Q: What does PET-MAD-S 1.6 (machine-learned potential) give for Na2MgF4 (space group I4/mmm)?
A: The minimum optical phonon frequency ω_min at the Γ point (imaginary modes negative) is -50.73 cm⁻¹.

When Sr2NBr (R-3m) is measured, the volume is 24.37 Å³/atom (diffraction).
Q: What does PET-MAD-S 1.6 (machine-learned potential) give for Sr2NBr (space group R-3m)?
A: The volume is 25 Å³/atom.

Q: What does CHGNet 0.3.0 (machine-learned potential) give for a two-dimensional structure of BiSb5Se3Te6 (uniaxially strained by +1.5% along a shortest lattice vector, transverse dimensions unchanged)?
A: The strain energy per atom is 0.333 meV per atom and the uniaxial stress (tension positive) is 0.227 N/m.

Task: estimate the GGA-PBEsol result for FePt4Co3 (space group P-4m2) ((001) in-plane biaxial strain of +1.5%).
Answer: volume 13 Å³/atom